Calculated properties

1. PbGeAl2F10 (space group C2, #5): DSH calculated smallest direct gap 8.354 eV
2. Ti5Si (space group R32), at 7.5 GPa: DFT (r2SCAN) change in volume -5.179 %
3. Ca3Hf2Te7 (space group I4/mmm): DFT-PBEsol formation energy -0.9 eV per atom
4. IrNi2AgO6 (space group R3, #146): DFT-PBEsol calculated band gap 0.0 eV
5. Hf2MoSiC4 (space group P3m1, #156), ordered P3m1 structure with 30% unlike-atom pairs: DFT (r2SCAN) density of states within about 0.4 eV of the Fermi level 0.319 states/eV per atom, energy relative to the P3m1 order with 40% unlike pairs 7.200 meV/atom
6. ZrMoSn2S8 (space group C2/m, #12), uniaxial ε_[100] = +2.4%, ε⊥ = 0: DFT (r2SCAN) density of states within about 0.4 eV of the Fermi level 0.436 states/eV per atom, energy relative to the unstrained cell 3.427 meV/atom, uniaxial stress, positive in tension 2.104 GPa
7. CsBH2F2 (space group P-4m2), Pmm2 order with 67% unlike pairs: hybrid DFT (HSE06) calculated band gap 6.2 eV
8. Ca2N2I (space group C2/c, #15): DFT (r2SCAN) volume 20 Å³ per atom
9. Co4P4Se3S (space group R3), +2% biaxial strain in the (11-20) plane: PET-OMAD-S (machine-learned potential) energy relative to the unstrained cell 10.75 meV/atom, mean in-plane stress, positive in tension 6.109 GPa
10. MgHgZn4Te6 (space group P3m1, #156): PET-OMat-S+D3(BJ) (machine-learned potential) volume 30 Å³ per atom
11. GeSi11 (space group P31m, #157): DFT-PBEsol volume 20 Å³ per atom
12. Hf5Ge3 (space group P63/mcm, #193), (0001) biaxial strain, ε = -1.5%: PET-OMat-S (machine-learned potential) energy relative to the unstrained cell 8.917 meV/atom, mean in-plane stress, positive in tension -5.143 GPa
13. HgZn4Te5 (space group R3m, #160), under uniaxial strain of -1% in the [0001] direction: DFT-PBEsol hole mass (harmonic mean over directions) 0.153 m_e, energy relative to the unstrained cell 0.707 meV/atom, uniaxial stress, positive in tension -0.736 GPa
14. Fe4Pt2Au3 (space group Imm2): EAM (force field) lowest optical phonon at the zone centre (negative if imaginary) 62.23 cm⁻¹
15. SrBiFeNbO6 (space group R3): optB88-vdW+U magnetic moment 0.4 μB per atom
16. MnCo (space group Pm-3m, #221): DFT-PBEsol lattice constant a 2.809 Å, density 8.533 g/cm³, mean distance to the nearest neighbour 2.433 Å, shortest distance from Co to its first shell of neighbours 2.433 Å, longest distance from Co to its first shell of neighbours 2.433 Å
17. CrAg5 (space group Cmmm, #65): rVV10 calculated band gap 0.0 eV
18. Ag3P11 (space group Cm): DFT (r2SCAN) volume 20 Å³ per atom; vs measured: volume = 20.31 Å³/atom (diffraction)
19. LaPtGe2Si (space group I4mm, #107): HISS lowest optical phonon at the zone centre (negative if imaginary) 94.23 cm⁻¹
20. SrNiGa6 (space group P4/mmm): DFT-PBEsol formation energy -0.4 eV per atom
21. Ca2CuF8 (space group C2/m, #12): SevenNet-l3i5 (machine-learned potential) lowest optical phonon at the zone centre (negative if imaginary) 76.74 cm⁻¹
22. PtGe3Ni2Si3 (space group Amm2, #38), 8 GPa: BLYP calculated band gap 0.0 eV
23. W2VS5Te (space group P3m1, #156): PBEsol+DMFT largest lasting moment of a d shell in the paramagnet 0.520 μB, largest instantaneous moment of a d shell 1.828 μB, mass enhancement of the quasiparticles 1.492
24. Fe3SnCd2 (space group P4/mmm, #123): DFT-PBEsol lowest optical phonon at the zone centre (negative if imaginary) 89.52 cm⁻¹
25. BiAsSb2S3Te3 (space group Pm, #6), in the ScBiSb2S3Te3 lattice: MN12-SX reflectance at 589 nm 53.97 %, refractive index at 589 nm 5.773, extinction coefficient at 589 nm 2.073, refractive index at 193 nm 1.010, extinction coefficient at 193 nm 1.733
26. Ag5Al (space group Cmmm, #65): DFT-PBEsol volume 16 Å³ per atom
27. C10H6N4O4 (space group Fmmm, #69), 1.5 GPa: HSE06+D3(BJ) lowest optical phonon at the zone centre (negative if imaginary) 91.00 cm⁻¹
28. Mg2Ti2Ir2InAl (space group P-4m2, #115), (001) biaxial strain, ε = -1%: hybrid DFT (HSE06) calculated band gap 1.2 eV
29. Mg3SSeTe (space group Imm2): BLYP+D3(BJ) (remark: doubtful) hole mass (harmonic mean over directions) 0.749 m_e
30. LaZn2In (space group Fm-3m, #225): PET-OMat-S (machine-learned potential) shear modulus (Hill average) 23.29 GPa, Young's modulus (Hill average) 61.37 GPa, energy relative to the Cmcm structure 39.72 meV/atom, Poisson's ratio (Hill average) 0.317, longitudinal speed of sound in a polycrystal 3.518 km/s, transverse speed of sound in a polycrystal 1.819 km/s
31. YCuO3 (space group R-3c, #167): SevenNet-0 (machine-learned potential) volume 11 Å³ per atom
32. In3CuAl3Ge2 (space group P-62m, #189): hybrid DFT (HSE06) density of states within about 0.2 eV of the Fermi level 0.385 states/eV per atom